First-principles data

[PBE0] TiSi3O8 (C2/m), constrained to the GeSi3O8 lattice: calculated minimum direct band gap = 4.387 eV
[r2SCAN meta-GGA] HfZrTi2O8 (Cm), +2.25% shear strain between [010] and [100]: calculated minimum direct band gap = 3.432 eV
[rSCAN] Ge2N2O (Cmc2_1), (100) biaxial strain, ε = +2%: calculated minimum direct band gap = 2.895 eV
[HSE06@PBE] CdCl2-type MgCl2: calculated minimum direct band gap = 6.964 eV [measured: band gap = 9.2 eV]
[DFT (PBEsol)] InGa2AlS6 (Cm): calculated minimum direct band gap = 1.135 eV
[DFT-LDA] PbBi2SnO6 (R3): calculated minimum direct band gap = 2.243 eV
[DFT (PBE)] HfZr2TiO8 (C222): calculated minimum direct band gap = 2.921 eV
[revPBE] Hf3TiO8 (P-4m2): calculated minimum direct band gap = 2.287 eV
[optB88-vdW] W2Se3S (Cm), +0.8% biaxial strain in the (001) plane: calculated minimum direct band gap = 1.460 eV
[DFT (PBEsol)] LaCuOSe (P4/nmm), uniaxial [100] strain of +2%: calculated minimum direct band gap = 1.367 eV [measured: unstrained LaCuOSe (ZrCuSiAs type, P4/nmm): band gap = 2.8 eV]
[HSE06 hybrid DFT] cubic SrTiO3, -4.5% equibiaxial strain in (111), other strain components zero: calculated minimum direct band gap = 3.661 eV [measured: unstrained SrTiO3 (perovskite, Pm-3m): smallest direct gap = 3.75 eV (ellipsometry)]
[vdW-DF-cx] MgZnO2 (Cm): calculated minimum direct band gap = 1.894 eV [measured: MgZnO2 (alloy, P63mc): band gap = 4.5 eV (film)]